crystal & case & expt. & method & result \\
\hline
cubic GaAs & +3.6% uniaxial strain along [111] & unstrained GaAs (F-43m): volume = 22.59 Å³/atom (diffraction) & GFN1-xTB (tight binding) & volume 24.6 Å³/atom \\
CsCl-type BaTe & -1.5% biaxial strain in the (001) plane & - & AM05 & calculated smallest direct gap 0.862 eV \\